{"formula": "Ge2 Hf1 O6", "sg": "P-31m, #162", "xc": "r2SCAN+rVV10", "density [g/cm³]": 7.55, "energy above competing phases [meV/atom]": 34, "cohesive energy [eV/atom]": 6.08}
{"formula": "Ag1 Hf4 Pd1", "sg": "P4/mmm, #123", "xc": "r2SCAN", "volume [Å³ per atom]": 19.9}
{"formula": "Ag2 Ba1 Cu1 Te3", "sg": "P2_1/m, #11", "xc": "r2SCAN", "density [g/cm³]": 6.86, "energy above competing phases [meV/atom]": 69, "states at Fermi level [per eV per atom]": 0.07}
{"formula": "PtAu", "sg": "P4/nmm", "xc": "r2SCAN", "resistivity at 300 K of a square wire 8 nm wide in r2SCAN [μΩ cm]": 18.9}
{"formula": "Cl3 Na1 Sn1", "sg": "R-3, #148", "xc": "r2SCAN", "density [g/cm³]": 2.80, "energy above competing phases [meV/atom]": 49, "cohesive energy [eV/atom]": 3.11}
{"formula": "Bi2 Se3", "sg": "Imm2, #44", "xc": "rev-vdW-DF2", "calculated band gap [eV]": 0.51, "measured": "Bi2 Se3 (quintuple-layer structure, R-3m): band gap = 0.3 eV (ARPES)"}
{"formula": "H2 Rb2 Se1 Te1", "sg": "C2/m, #12", "xc": "r2SCAN+rVV10", "volume [Å³ per atom]": 27.1}
{"formula": "SrGa2S4", "sg": "I-4", "xc": "r2SCAN", "density [g/cm³]": 3.44, "energy above competing phases [meV/atom]": 57}
{"formula": "211 MAX phase Ta2AlC", "xc": "r2SCAN+rVV10", "volume [Å³ per atom]": 14.2}
{"formula": "α-Ga2O3", "sg": "R-3c, #167", "xc": "r2SCAN", "highest zone-centre line's slope with pressure [cm⁻¹ per GPa]": 4.56, "highest zone-centre line's Grüneisen parameter": 1.53, "highest Raman-active line's slope with pressure [cm⁻¹ per GPa]": 4.75, "least Grüneisen parameter of a zone-centre line above 50 cm⁻¹": 0.60, "bulk modulus under hydrostatic pressure [GPa]": 234, "highest vibration at Γ, without the longitudinal shift [cm⁻¹]": 700, "measured": "Ga2O3 (corundum, R-3c): highest zone-centre phonon = 686.7 cm⁻¹ (film, Raman scattering)"}
{"formula": "Ge1 La1 Pd1", "sg": "Pnma, #62", "xc": "r2SCAN", "density [g/cm³]": 7.94, "energy above competing phases [meV/atom]": 50, "cohesive energy [eV/atom]": 4.94, "states at Fermi level [per eV per atom]": 0.90}
{"formula": "LiCuO", "sg": "F-43m", "xc": "HSE06", "calculated band gap [eV]": 0.40}
{"formula": "Cd1 Cu1 La1", "sg": "P-62m, #189", "xc": "linear response in r2SCAN", "electron-phonon coupling λ in r2SCAN": 0.72}
{"formula": "Cu8 Li6 Zn15", "sg": "R-3m, #166", "xc": "r2SCAN", "redness a* less yellowness b*": -17}
{"formula": "BiGaO3", "sg": "Pc", "xc": "r2SCAN, of the electrons alone", "refractive index": 2.246, "birefringence": 0.196}
{"formula": "SrTeO3", "sg": "P1", "xc": "BEEF-vdW", "density [g/cm³]": 4.71, "measured": "SrTeO3 (phase not stated): density = 4.82 g/cm³"}